DFT results

Sb substituting for Hf in MgV2HfO6 [R3] (1 in 4) was studied in PBE0-1/3 (remark: doubtful), where its calculated largest energy gap near the Fermi level equals 2.714 eV.
Within GGA-PBEsol, the (11-20) surface of CoPd3Ni3 [R3m] (5.2 Å film) is found to have a DOS near E$_{F}$ (about ±0.2 eV) of 1.519 states/eV per atom, a spin polarization around the Fermi energy of -74.96 % and a highest spin magnetic moment among all atomic sites of 1.975 μ_B.
Within HSE, LaIrZn [Imma] is found to have a mean atomic volume of 19 Å³ per atom.
Within r2SCAN+rVV10, a neutral Zn-site vacancy in La$_{2}$NiZnO$_{6}$ [C2/m] (40 atoms per supercell, pure elements as reference) is found to have an E$_{f}$ of 5.6 eV.
Cu at the Mn position in Ag$_{2}$MnI$_{4}$ [P$\bar{4}$2m] (1-in-4 replacement) was studied in rVV10, where its substitution energy equals 1.0 eV.
Within GW (G₀W₀@PBE), chalcopyrite CuGaS$_{2}$ [I$\bar{4}$2d] is found to have a calculated largest energy gap near the Fermi level of 1.683 eV and a calculated HOMO-LUMO gap of 1.683 eV. Measurements on CuGaS2 (I-42d) find a band gap of 2.43 eV (chalcopyrite, 300 K).
Sc3Co8Cu [Cm] was studied in GGA-PBEsol, where its DOS near E$_{F}$ (about ±0.4 eV) equals 1.211 states/eV per atom, its spin polarization around the Fermi energy equals -47.05 % and its highest spin magnetic moment among all atomic sites equals 1.236 μ_B.
Within PBEsol+U, the (11$\bar{2}$0) CsTlZn$_{2}$Sb$_{2}$ surface [P$\bar{3}$m1] (11.3-Å-thick slab) is found to have a calculated minimum vertical band gap of 0.548 eV.
Within vdW-DF2, Co$_{4}$Ni [C2/m] is found to have a calculated energy gap of 0.0 eV.
Ga at the Hg position in Li$_{2}$HgBr$_{4}$ [P$\bar{4}$2m] (1-in-4 replacement) was studied in PET-OMat-S (machine-learned potential), where its substitution energy equals -0.3 eV.
BaSi$_{2}$ [P6/mmm] was studied in OFR2, where its DOS near E$_{F}$ (about ±0.4 eV) equals 0.524 states/eV per atom.
Within MACE-MPA-0 (machine-learned potential), neutral Au on the Te site in LiLa$_{2}$AuO$_{2}$Te$_{2}$ [P$\bar{4}$m2] (32 atoms per supercell, pure elements as reference) is found to have an E$_{f}$ of 1.3 eV.
Within r²SCAN, the (001) V$_{6}$W$_{5}$Mo surface [Immm] (19.3-Å-thick slab) is found to have a WF of 4.9 eV.
Ti$_{3}$Mo [Fm$\bar{3}$m] was studied in r2SCAN+SOC (remark: doubtful), where its calculated energy gap equals 0.0 eV.
Ga at the Au position (13-fold site) in Ni$_{3}$Au$_{4}$ [I4/mmm] (1-in-20 replacement) was studied in r2SCAN+rVV10 (remark: doubtful), where its spin polarization around the Fermi energy equals -3.46 %.
Within HSE, the (010) surface of Al2BAs3 [Imm2] (22.8 Å film) is found to have a valence band maximum below the vacuum level of 5.0 eV.
Within HSE, Ba at the Ca position in scheelite-type CaMoO$_{4}$ [I4$_{1}$/a] (1-in-8 replacement) is found to have a calculated largest energy gap near the Fermi level of 5.128 eV and a calculated HOMO-LUMO gap of 5.128 eV. Experiment gives undoped CaMoO4 (I41/a) a band gap of 4.76 eV (single crystal, optical absorption edge).
Within HSE, Hf$_{2}$Nb$_{2}$C$_{3}$ [C2/m] is found to have a DOS near E$_{F}$ (about ±0.2 eV) of 0.258 states/eV per atom.
the (100) B19 TiAu surface (9.2-Å-thick slab) was studied in AM05 (remark: doubtful: it includes the strain energy of another functional's geometry), where its specific surface energy equals 1.9 J m-2.
SrAsP2 [Cm] was studied in GGA-PBEsol, where its calculated energy gap equals 0.0 eV.
Within GGA-PBEsol, Li at the W position in hexagonal WSi$_{2}$ (1-in-9 replacement) is found to have a substitution energy of 1.3 eV.
the (010) Nb$_{3}$CN$_{2}$ surface [P2$_{1}$] (15.6-Å-thick slab) was studied in r²SCAN, where its ⟨d$_{NN}$⟩ equals 2.178 Å, its extent of the slab's atomic coordinates along the surface normal equals 14.29 Å and its closest atom–atom distance equals 2.111 Å.
BaBe2ZnB2O6F2 [P-3, trigonal] was studied in B3LYP, where its calculated largest energy gap near the Fermi level equals 7.583 eV and its calculated HOMO-LUMO gap equals 7.583 eV.
Cd at the Cu position (next to 6 Hf and 3 Zn) in HfCuZn [P31m] (1-in-9 replacement) was studied in HSE, where its substitution energy equals 0.9 eV.